First-principles data

rhombohedral indium sulfide In₂S₃ in R3m, #160 | rev-vdW-DF2 | V/N 24 Å³ per atom [expt.: In2S3 (R-3c): volume 21.83 Å³/atom (diffraction)]
cubic calcium iodide CaI₂ in Fd3̄m, #227 | r2SCAN+rVV10 | V/N 41 Å³ per atom
tetragonal cesium bismuth telluride CsBiTe₄ in P4/nbm, #125 | r2SCAN+rVV10 | formation energy from the elements -0.5 eV/atom
monoclinic BaPbGeI₄ in P2/m, #10 | HSE06 with spin-orbit coupling | SOC-included electronic gap at the HSE06 level 0.54 eV | topologically nontrivial band gap calculated with HSE06 0.54 eV
rhombohedral silver chromium sulfide AgCrS₂ in R3m, #160 | r2SCAN+rVV10 | maximum magnetic moment on an individual atom 2.74 Bohr magnetons | magnetic polarization J 0.00 T | magnetic energy difference ΔE = E_other − EFM (lowest-energy other order) -4 meV per magnetic atom [expt.: ordered moment 2.66 μB (for Cr, at 1.5 K, by neutron diffraction, on a powder)]
SrPdH in P4/mmm | r2SCAN | r2SCAN resistivity of a square wire of width 8 nm at room temperature 11.4 micro-ohm cm
rhombohedral Zr₂AsTe₂ in R3̄m, #166 | r2SCAN, from the optical spectrum | Drude plasma frequency 3.64 eV
tetragonal Li₂SrCd₂ intermetallic in I4/mmm, #139, wavelength: 230, thickness: 10 | r2SCAN+rVV10 | minimum plasma energy over polarizations 5.35 eV | 230 nm reflectivity 30 % | plasmonic quality factor −ε1/ε2 at 230 nm 0.33 | L* 89 | CIE a* 1 | CIELAB b* 14